Simulation summary

r2SCAN predicts that F6HKRh in #1 has a site-resolved magnetic moment (Rh) of 0.55 μB.
r2SCAN predicts that As2ScTi in #166 has a site-resolved magnetic moment (Ti) of 0.36 μB.
r2SCAN predicts that BaRh2Zn in #59 has a site-resolved magnetic moment (Rh) of 0.17 μB.
r2SCAN+U predicts that Al2F9V in #164 has a site-resolved magnetic moment (V) of 1.54 μB.
r2SCAN gives IrNi4Rh7 in #2 a site-resolved magnetic moment (Ir) of 0.24 μB.
r2SCAN predicts that cattierite (CoS2) has a site-resolved magnetic moment (Co) of 1.05 μB. Experiment gives CoS2 (Pa-3) an ordered moment of 0.9 μB (pyrite, for Co, 2 K).
r2SCAN+U predicts that CaF4Fe in #15 has a site-resolved magnetic moment (Fe) of 3.45 μB.
r2SCAN gives La2CoRu3 in R-3m a site-resolved magnetic moment (La) of -0.04 μB, a site-resolved magnetic moment (Co) of 1.69 μB and a site-resolved magnetic moment (Ru) of -0.19 μB.
r2SCAN+U predicts that MnO8SbV2 in #65 has a site-resolved magnetic moment (Mn) of 3.37 μB and a site-resolved magnetic moment (V) of 0.90 μB.
r2SCAN gives LaNi4Pt in #65 a site-resolved magnetic moment (La) of -0.07 μB and a site-resolved magnetic moment (Pt) of 0.13 μB.
r2SCAN+U predicts that Cs3UBr2Cl6 in C2/m has a site-resolved magnetic moment (U) of 1.13 μB.
r2SCAN predicts that La2AlSn2 in Immm has a site-resolved magnetic moment (La) of 0.11 μB.
r2SCAN predicts that C15 PuRu2 has a site-resolved magnetic moment (Pu) of 4.86 μB and a site-resolved magnetic moment (Ru) of -0.97 μB.
r2SCAN predicts that Cu2F6KTl in #225 has a site-resolved magnetic moment (Cu) of 0.77 μB and a site-resolved magnetic moment (F) of 0.08 μB.
r2SCAN+rVV10 gives BaBrEuP in #160 a site-resolved magnetic moment (Eu) of 6.81 μB and a site-resolved magnetic moment (P) of -0.07 μB.
r2SCAN gives CrMnV2 in #216 a site-resolved magnetic moment (Cr) of -2.16 μB and a site-resolved magnetic moment (Mn) of 2.61 μB.
r2SCAN predicts that C2CuTi4Zn in #187 has a site-resolved magnetic moment (Cu) of 0.04 μB.
r2SCAN predicts that Ni6PdRh in #123 has a site-resolved magnetic moment (Rh) of 0.89 μB and a site-resolved magnetic moment (Pd) of 0.26 μB.
r2SCAN predicts that Cu2SnY2 in #71 has a site-resolved magnetic moment (Y) of 0.14 μB.
r2SCAN gives Li3MnNp3Se8 in #166 a site-resolved magnetic moment (Mn) of 4.15 μB and a site-resolved magnetic moment (Np) of 3.50 μB.
r2SCAN gives CrRh2Ti3 in #123 a site-resolved magnetic moment (Cr) of 1.29 μB.
r2SCAN predicts that Heusler GeMnRh2 in #225 has a site-resolved magnetic moment (Rh) of 0.55 μB and a site-resolved magnetic moment (Mn) of 3.87 μB.
r2SCAN+U predicts that MnP2O7 in P-1 has a site-resolved magnetic moment (Mn) of 2.56 μB.
r2SCAN predicts that Cs3F9PuRb2 in #164 has a site-resolved magnetic moment (Pu) of 3.50 μB.